We ran DFT-PBEsol on Zr3Co (Cmcm) and found that its calculated bandgap is 0.00 eV.
We ran r2SCAN+SOC on YIrGa(001) (Pnma, #62) (7.7 Å film) and found that its calculated bandgap is 0.00 eV.
We ran hybrid DFT (HSE06) on TlFeBr3 (Pnma, #62) and found that its calculated bandgap is 3.32 eV.
We ran HSE03 on a two-dimensional structure of SiAsS (P-1, #2) (2 layers) and found that its calculated bandgap is 2.03 eV.
We ran TM on AuSn2Sb(11-20) (R-3m, #166) (6.3 Å film) and found that its calculated bandgap is 0.00 eV.
We ran hybrid DFT (HSE06) on Rh2NiGe(110) (Fm-3m, #225) (4.2 Å film) and found that its calculated bandgap is 0.00 eV.
Experimentally, bulk Ba2Cu2Cd2S5 (C2/m) has a band gap of 2.21 eV (UV-vis diffuse reflectance). When Ba2Cu2Cd2S5(100) (C2/m, #12) (19.9 Å film) is calculated with hybrid DFT (HSE06), the calculated bandgap is 2.21 eV.
When SrRhGe3 (I4mm, #107) is calculated with HISS, the calculated bandgap is 0.00 eV.
We ran hybrid DFT (HSE06) on Sr2ScBiO6(11-20) (R-3, #148) (8.7 Å film) and found that its calculated bandgap is 2.76 eV.
When BeZnS2(100) (Pna2_1, #33) (12.4 Å film) is calculated with HISS, the calculated bandgap is 4.80 eV.
We ran hybrid DFT (HSE06) on the (110) surface of CaY2Cu (P4/mmm) (9.9 Å film) and found that its calculated bandgap is 0.00 eV.
We ran DFT (r2SCAN) on SrPdNiAl5(010) (Imm2, #44) (10.8 Å film) and found that its calculated bandgap is 0.00 eV.
When the (100) surface of LaFeCN (P4/nmm) (5.4 Å film) is calculated with hybrid DFT (HSE06), the calculated bandgap is 0.00 eV.
We ran optPBE-vdW on a (001) surface slab of calcium ruthenium trioxide (about 8 Å thick, with S for the outermost O) and found that its calculated bandgap is 0.00 eV.
We ran hybrid DFT (HSE06) on TbCuGe (P6_3mc, #186) and found that its calculated bandgap is 0.00 eV.
We ran HSEsol+SOC on the (110) surface of ThNiPb (F-43m) (7.0 Å film) and found that its calculated bandgap is 0.00 eV.
When CdZn2STe2(100) (I-4m2, #119) (6.3 Å film) is calculated with rMS-RPBEl, the calculated bandgap is 1.32 eV.
When ordered In0.4Al0.6Sb (Imm2, #44) is calculated with sX-LDA, the calculated bandgap is 0.83 eV.
When aluminium niobate(001) (P2/c, #13) (7.3 Å film) is calculated with hybrid DFT (HSE06), the calculated bandgap is 4.28 eV.
We ran DFT (r2SCAN) on Ta2Co2Al(100) (P4/mbm, #127) (10.2 Å film) and found that its calculated bandgap is 0.00 eV.
We ran HSE03 on YScTa2Ir4Sb4 (Pm, #6) and found that its calculated bandgap is 1.21 eV.
When a (001) surface slab of Au6Ag5In (about 12 Å thick ({110} on the underlying tetragonal axes)) is calculated with hybrid DFT (HSE06), the calculated bandgap is 0.00 eV.
We ran r2SCAN+D3(BJ)-ATM on SrGaAlSe4(100) (P4/nbm, #125) (11.5 Å film) and found that its calculated bandgap is 2.57 eV.
We ran DFT (LDA) on Mg2Ag3In(11-20) (P-3m1, #164) (9.4 Å film) and found that its calculated bandgap is 0.00 eV.
We ran SG4 on Ba2HgSbBi(100) (Cmc2_1, #36) (9.8 Å film) and found that its calculated bandgap is 0.76 eV.
We ran evGW0@PBEsol on SrLiAgO2 (P-4m2, #115) and found that its calculated bandgap is 3.07 eV.
We ran hybrid DFT (HSE06) on ordered Cd0.6Hg0.4Se0.2Te0.8 (Cm, #8) and found that its calculated bandgap is 0.51 eV.
We ran DFT-PBEsol on HfTiPd (P4/mmm) and found that its calculated bandgap is 0.00 eV.
We ran hybrid DFT (HSE06) on the (100) surface of RuB (Immm) (5.8 Å film) and found that its calculated bandgap is 0.00 eV.
When LiAgAl2S4 (I-4, #82) is calculated with WC, the calculated bandgap is 2.57 eV.
When CaMg2AsP (Cmmm, #65) is calculated with r2SCAN50, the calculated bandgap is 2.70 eV.
We ran hybrid DFT (HSE06) on Pd3Au4Cu (C2/m, #12) and found that its calculated bandgap is 0.00 eV.